Computed values

1. Bi₇Cs₃Se₁₂ in Cm, uniaxially strained by -1% along [100]: HSE06@PBE theoretical VBM–CBM gap 1.03 eV
2. Al₂LaB in P6₂22, uniaxially strained by +2% along [112̄0]: DFT-LDA electronic DOS in a window of about ±0.4 eV centered on the Fermi energy 0.487 states/eV per atom
3. ordered Ge₀.₇₅Si₀.₂₅O₂ in P2/m, (100) in-plane biaxial strain of +2%: revTPSS me* 0.24 m₀
4. WIr in P4/mmm: PET-MAD-S 1.6 (machine-learned potential) volume per atom 14.9 Å^3/atom; vs expt.: WIr (Pmma): volume = 14.78 Å³/atom (diffraction)
5. ordered PtGe₀.₅Si₀.₅ in Pmn2₁, (010) in-plane biaxial strain of -0.5%: DFT (PBEsol) electronic DOS in a window of about ±0.2 eV centered on the Fermi energy 0.242 states/eV per atom
6. hexagonal zinc sulfide: CHGNet 0.3.0 (machine-learned potential) volume per atom 20.3 Å^3/atom; vs expt.: volume = 19.81 Å³/atom (diffraction)
7. ordered Ta₀.₅Nb₀.₅P in Pmm2, Pmm2 site ordering, fraction of unlike pairs = 25%: DFT (r2SCAN) volume per atom 15.8 Å^3/atom
8. Ni₂ThGe₂ in I4/mmm, (001) in-plane biaxial strain of -0.75%: SevenNet-l3i5 (machine-learned potential) strain energy 0.926 meV/atom, mean in-plane stress σ∥ (positive = tensile) -1.159 GPa
9. PbSb4Te7 in P-3m1: DFT-LDA (remark: doubtful: it includes the strain energy of another functional's geometry) ΔHf -0.17 eV per atom
10. Sn4SiGe5 in Imm2, +3% uniaxial strain along [010]: rSCAN electronic DOS in a window of about ±0.2 eV centered on the Fermi energy 0.073 states/eV per atom
11. cubic rubidium zinc fluoride, (111) in-plane biaxial strain of +1%: GW (G0W0@PBE) theoretical VBM–CBM gap 6.76 eV
12. ordered Sn₀.₁₂₅Si₀.₃₇₅Ge₀.₅ in Amm2, (001) in-plane biaxial strain of -2%: DFT (PBE) volume per atom 23.2 Å^3/atom
13. Bi₂Te₂S, freestanding sheet: GLLB-SC theoretical direct band gap 1.991 eV
14. SnHfMg₁₄ in Amm2: MS2 (remark: doubtful: it includes the strain energy of another functional's geometry) ΔHf 0.00 eV per atom
15. Cu5S3Se2 in R3m: DFT-LDA electronic DOS in a window of about ±0.2 eV centered on the Fermi energy 0.767 states/eV per atom
16. SiIn in Fm3̄m: DFT (r2SCAN) electronic DOS in a window of about ±0.2 eV centered on the Fermi energy 0.477 states/eV per atom, average vF 12.52 10⁵ m/s
17. Ta₂O₅ (tantalum pentoxide) in Pbam, +1.12% shear, axes [010] and [100]: DFT (PBEsol) strain energy 0.211 meV/atom, τ_shear 0.338 GPa
18. Sr6SnGeO2 in Pmma, Pmma order with 33% unlike pairs: DFT (PBEsol) mass per unit volume 4.818 g/cm^3, mean distance to the closest neighbouring atom 2.690 angstrom, cell parameter a 7.137 angstrom, b 10.11 angstrom, cell parameter along the c axis 7.158 angstrom
19. PbZrO₃ (lead zirconate) in P4mm, (001) in-plane biaxial strain of -0.75%: DFT (PBE) strain energy 0.984 meV/atom, mean in-plane stress σ∥ (positive = tensile) -1.308 GPa
20. ordered Si₀.₅Sn₀.₅ in R3̄m: MACE-MPA-0 (machine-learned potential) K0 54 GPa
21. wurtzite AlN in P63mc, -2.4% biaxial strain in the (10-10) plane: DFT (PBEsol) hole effective mass mh* harmonically averaged over directions 0.653 m₀, strain energy 15.09 meV/atom, mean in-plane stress σ∥ (positive = tensile) -9.774 GPa
22. ordered MnS₀.₅Se₀.₅ in R3̄m: DFT (PBEsol) (remark: not the ground state) net spin moment 2.07 μB per atom
23. NbAgO₂S in Ima2: RPBE hole effective mass mh* harmonically averaged over directions 0.778 m₀
24. Pb₂ZrTiO₆ (PZT 50/50) in I4mm, (001) in-plane biaxial strain of +0.75%: DFT (PBEsol) volume per atom 13.4 Å^3/atom
25. Ni₆Pt₃Fe₂Mn in Pmm2: MACE-MPA-0 (machine-learned potential) volume per atom 12.6 Å^3/atom
26. TaScPb₂S₆ in Pmma: DFT-LDA (remark: doubtful: it includes the strain energy of another functional's geometry) ΔHf -1.04 eV per atom
27. KAs₄O₆I in P6/mmm: HSE06@PBE theoretical direct band gap 3.876 eV
28. ordered Ga₁.₅Al₀.₅O₃ in Cm, +0.75% shear, axes [100] and [010]: GFN1-xTB (tight binding) strain energy 0.149 meV/atom, τ_shear 0.583 GPa
29. ordered Ge₀.₇₅Si₀.₂₅ in R3̄m, +4.5% shear, axes [112̄0] and [11̄00]: DFT (PBE) mean distance to the closest neighbouring atom 2.422 angstrom, minimum first-shell distance around Ge 2.425 angstrom, longest center-to-vertex distance in the Ge coordination polyhedron 2.491 angstrom
30. Mn₅B₂Si in I4/mcm: DFT (PBE) ΔHf -0.41 eV per atom
31. beta-cobalt aluminide: SevenNet-0 (machine-learned potential) K0 193 GPa; vs expt.: bulk modulus = 162 GPa
32. monoclinic sodium hydroxide, uniaxially strained by -1% along [100]: r2SCAN+D3(BJ) theoretical direct band gap 3.478 eV